Computed values

| formula | symmetry | system | method | remark | result | experimental value |
|---|---|---|---|---|---|---|
| In4NP3 | Amm2 | - | r²SCAN | - | lattice parameter along the a axis 4.012 angstrom; cell parameter along the b axis 8.062 angstrom; c-axis length 11.36 angstrom; density ρ 5.118 g cm⁻³; average nearest-neighbour interatomic distance 2.370 angstrom | - |
| ordered CdS0.2Te0.8 | R3m, No. 160 | +1.6% uniaxial strain along [1-100], other dimensions held | Stillinger-Weber (force field) | - | strain energy Es 1.972 meV atom⁻¹; axial stress under uniaxial loading (tensile positive) 1.238 GPa | - |
| Au2KRbSSe | Amm2, No. 38 | +0.5% biaxial strain in the (001) plane | SCAN+rVV10 | - | calculated lowest direct bandgap 2.406 eV | - |
| Al2Mg2SeTe4 | P-3m1, No. 164 | +0.5% uniaxial strain along [1-100] | HSE06+D3 | doubtful: the cell may not be fully relaxed | lowest q = 0 optical phonon frequency ν_opt (minus sign if imaginary) 26.18 cm-1 | - |
| Mg3Cu2In | P4/mmm | - | TM | - | density of states within about 0.2 eV of the Fermi energy 0.305 states/eV per atom | - |
| ordered Si0.5Sn0.5 | P3m1, No. 156 | -1.2% biaxial strain in the (10-10) plane | r²SCAN | - | density of states within about 0.2 eV of the Fermi energy 0.144 states/eV per atom; strain energy Es 2.721 meV atom⁻¹; ⟨σ∥⟩ (tension positive) -1.398 GPa | - |
| Cu2S3Ti | C2/m, No. 12 | - | r²SCAN | - | lowest q = 0 optical phonon frequency ν_opt (minus sign if imaginary) 38.48 cm-1; direction-averaged lattice contribution to the thermal conductivity at 300 K 1.182 W/(m·K); mean phonon thermal conductivity κph at 300 K, excluding phonon-isotope scattering 1.187 W/(m·K) | - |
| Fe6GeZn | P4/mmm, No. 123 | - | PBEsol+DMFT | - | maximum long-time d-shell magnetic moment in the paramagnetic phase 1.865 μ_B; largest instantaneous d-shell magnetic moment 2.355 μ_B | - |
| CuRh5 | P4/mmm, No. 123 | - | vdW-DF-cx | - | calculated bandgap 0.00 eV | - |
| BaRa2PbF8 | P4/mmm | - | PBEsol | - | directional harmonic mean hole mass ⟨1/mh*⟩⁻¹ 3.781 m₀; Voigt–Reuss–Hill shear modulus 23.34 GPa; E_Hill 62.19 GPa; maximum zone-centre vibrational frequency of the computational cell 315.7 cm-1; enthalpy of mixing ΔH_mix from the Pm-3m end members BaRa3F8 and BaPb3F8 8.316 meV atom⁻¹; ν (Hill average) 0.333 | - |
| AuMoZr2 | P4/mmm, No. 123 | - | MS-PBEl | - | formation energy -0.41 eV/atom | - |
| Cl6InK2Sc | R-3, No. 148 | - | r2SCAN+rVV10 | doubtful | directional harmonic mean hole mass ⟨1/mh*⟩⁻¹ 1.104 m₀ | - |
| CaNiSi | P4/nmm, No. 129 | - | HSE06 | - | K0 64 GPa | - |
| chalcopyrite zinc germanium diarsenide | - | - | rVV10 | doubtful: the gap is so narrow that the bands may be crossed or inverted | calculated lowest direct bandgap 0.061 eV | band gap = 1.16 eV (thermal gap, extrapolated to 0 K, conductivity) |
| YTaN2O | Pmc21 | - | PBEsol | - | lowest q = 0 optical phonon frequency ν_opt (minus sign if imaginary) 88.81 cm-1; ⟨ε∞⟩ 8.882; n_avg (long-wavelength limit, mean over directions) 2.980 | - |
| ordered Hf0.75Zr0.25Cl2 | R3m, No. 160 | - | PET-OMat-S+D3(BJ) (machine-learned potential) | - | elastic stiffness constant C44 5.60 GPa; maximum zone-centre vibrational frequency of the computational cell 318.2 cm-1; enthalpy of mixing ΔH_mix from the R3m end members ZrCl2 and HfCl2 0.146 meV atom⁻¹; ν (Hill average) 0.227 | - |
| Ag5BrI4 | I4/mmm | +2% biaxial strain in the (110) plane | r²SCAN | - | strain energy Es 3.523 meV atom⁻¹; ⟨σ∥⟩ (tension positive) 0.946 GPa | - |
| Sc3In2GaN6 | P2/m | - | PET-OMAD-S (machine-learned potential) | without LO-TO splitting | maximum zone-center phonon frequency (no LO-TO splitting) 612 cm-1 | - |
| τ-manganese aluminum | - | +1% uniaxial strain along [100], other dimensions held | r²SCAN | - | net magnetic moment μ 1.36 μB per atom | - |
| ClO6PtRb | P312, No. 149 | +1% uniaxial strain along [0001], other dimensions held | PBEsol | - | strain energy Es 0.286 meV atom⁻¹; axial stress under uniaxial loading (tensile positive) 0.623 GPa | - |
| Al2In2NP3 | Pmm2, No. 25 | -1.5% uniaxial strain along [010] | GFN1-xTB (tight binding) | - | strain energy Es 1.306 meV atom⁻¹; axial stress under uniaxial loading (tensile positive) -1.295 GPa | - |
| Cs2KRbS2 | P-4m2, No. 115 | - | HSE03+SOC | without LO-TO splitting | maximum zone-center phonon frequency (no LO-TO splitting) 176 cm-1 | - |
| akimotoite (magnesium metasilicate) | R-3, No. 148 | +4.5% uniaxial strain along [0001] | r²SCAN | - | lattice parameter along the a axis 4.708 angstrom; c-axis length 14.14 angstrom; density ρ 3.685 g cm⁻³; average nearest-neighbour interatomic distance 1.821 angstrom; minimum first-shell distance around Si 1.774 angstrom; maximum distance from Si to its first-shell neighbors 1.828 angstrom | unstrained MgSiO3 (akimotoite (ilmenite type), R-3): a = 4.736, c = 13.55 Å (298 K); unstrained MgSiO3 (ilmenite, R-3): density = 3.82 g/cm³ (single crystal) |
| KNaSiF6 (sodium potassium fluorosilicate) | P312, No. 149 | - | HSE06 | - | V/N 15.5 Å³ per atom | KNaSiF6 (Pnma): volume = 13.94 Å³/atom (diffraction) |
| Cs2GeCl6 (caesium hexachlorogermanate) | Fm-3m, No. 225 | - | r2SCAN+D3(BJ)-ATM | - | ε(0) 5.1 | - |
| Cu2PdZn4 | I4/mmm, No. 139 | - | PBEsol | - | lowest q = 0 optical phonon frequency ν_opt (minus sign if imaginary) 48.99 cm-1; ρph(300 K) in the ab plane 13.68 μΩ-cm; phonon-limited resistivity along the c axis at 300 K 7.554 μΩ-cm; electron-phonon interaction constant lambda 0.293; mean free path of electrons at 300 K 14.70 nm | - |
| NiAs-type scandium monotelluride | - | - | WC | doubtful | mean magnitude of the group velocity on the Fermi surface 2.838 10⁵ m/s | - |
| MnMo2Pt4V | Cmmm, No. 65 | - | PET-OMat-S (machine-learned potential) | - | lowest q = 0 optical phonon frequency ν_opt (minus sign if imaginary) 74.81 cm-1 | - |
| Mg2MoO8Sc2W | C2/m, No. 12 | at 15 GPa | r2SCAN+D3(BJ)-ATM | not the ground state | net magnetic moment μ 0.00 μB per atom | - |
| CsGeI6Sb | P312, No. 149 | at 1 GPa | HSE06 | - | volume change -9.850 % | - |
| AuHfZn2 | F-43m, No. 216 | - | rSCAN | - | V/N 16.6 Å³ per atom | - |
| ZnCdSi2Ge2O10 | C2 | - | r²SCAN | - | V/N 10.7 Å³ per atom | - |